{"compound": "WGeSi", "space_group": "Fdd2", "method": "MACE-MPA-0 (machine-learned potential)", "modulus of rigidity (Hill average) [GPa]": 123.7, "Young's modulus (Voigt–Reuss–Hill average) [GPa]": 320.2, "Hill-averaged Poisson ratio": 0.294, "polycrystalline P-wave velocity [km s⁻¹]": 6.183, "shear sound speed (polycrystalline) [km s⁻¹]": 3.340, "Debye temperature from elastic constants [K]": 458.3}
{"compound": "TaSe2", "system": "free-standing 2D crystal, +2% in-plane uniaxial strain perpendicular to the shortest lattice vector, other dimensions fixed", "method": "DFT-PBE", "work function Φ [eV]": 5.45}
{"compound": "double perovskite FeCrLa2O6", "space_group": "R-3", "method": "DFT-PBE", "remark": "not the ground state", "cell parameter a [angstrom]": 5.609, "cell parameter along the c axis [angstrom]": 13.40, "ρ [g/cm³]": 6.573, "average nearest-neighbor distance [angstrom]": 2.074, "shortest Fe–X distance (X in the first shell) [angstrom]": 2.027, "longest Fe–X distance (X = first-shell neighbor) [angstrom]": 2.027}
{"compound": "4H-Ag", "method": "SevenNet-l3i5 (machine-learned potential)", "modulus of rigidity (Hill average) [GPa]": 21.86, "Young's modulus (Voigt–Reuss–Hill average) [GPa]": 60.80, "C11 [GPa]": 124.5, "C12 [GPa]": 81.83, "C13 [GPa]": 72.83, "C33 [GPa]": 131.2, "measured": "Ag (Fm-3m): shear modulus 27 GPa (isotropic), Young's modulus 79 GPa (polycrystal, 291 K, worked, static or longitudinal vibrations)"}
{"compound": "Ba2SnPbO6", "space_group": "Fm-3m", "system": "+2% biaxial strain in the (001) plane", "method": "DFT (r2SCAN)", "frequency of the lowest Γ-point optical mode (negative values denote imaginary frequencies) [cm⁻¹]": -114.8}
{"compound": "WPbO5", "space_group": "Pc", "method": "PET-MAD-S 1.6 (machine-learned potential)", "remark": "without LO-TO splitting", "top zone-centre optical mode [cm⁻¹]": 838}
{"compound": "In4GaAlN6", "space_group": "P3m1", "system": "+1% uniaxial strain along [11-20]", "method": "PET-OMat-S (machine-learned potential)", "energy relative to the unstrained structure [meV/atom]": 0.806, "longitudinal stress in uniaxial tension (+) or compression (−) [GPa]": 1.752}
{"compound": "SnPbCs2I6", "space_group": "P4/m", "method": "PET-OMat-S (machine-learned potential)", "remark": "without LO-TO splitting", "top zone-centre optical mode [cm⁻¹]": 107}
{"compound": "InGe2SbS5", "system": "free-standing 2D crystal", "method": "DFT-PBE", "calculated energy gap [eV]": 0.86}
{"compound": "LiSbO2", "space_group": "P4mm", "system": "-1.6% [110] uniaxial strain", "method": "DFT (LDA)", "V/N [Å³/atom]": 14.0}
{"compound": "Mo2CrTi3N6", "space_group": "P-6", "method": "DFT-PBE", "remark": "doubtful: it includes the strain energy of another functional's geometry", "heat of formation [eV atom⁻¹]": -0.89}
{"compound": "V2CN", "space_group": "P4/mmm", "system": "(110) in-plane biaxial strain of -2.4%", "method": "DFT-PBE", "DOS near EF (about ±0.2 eV) [states/eV per atom]": 0.640, "average electron speed at the Fermi level [10⁵ m/s]": 4.647, "energy relative to the unstrained structure [meV/atom]": 25.14, "average in-plane normal stress (+ tensile, − compressive) [GPa]": -20.05}
{"compound": "VK2CsF7", "space_group": "P4/mbm", "method": "PBE+U", "net magnetic moment μ [Bohr magnetons per atom]": 0.09}
{"compound": "SnSe", "space_group": "I4/mmm", "method": "rev-vdW-DF2", "V/N [Å³/atom]": 27.2, "measured": "SnSe (Fm-3m): volume 27.27 Å³/atom (diffraction)"}
{"compound": "SnGeO4", "space_group": "Cmmm", "system": "+1% [001] uniaxial strain", "method": "DFT-PBE", "longest Sn–X distance (X = first-shell neighbor) [angstrom]": 2.101, "mean transverse normal strain [%]": -0.354}
{"compound": "rock-salt InN", "space_group": "Fm-3m", "method": "DFT (LDA)", "calculated energy gap [eV]": 0.27, "measured": "InN (P63mc): band gap 0.67 eV (direct)"}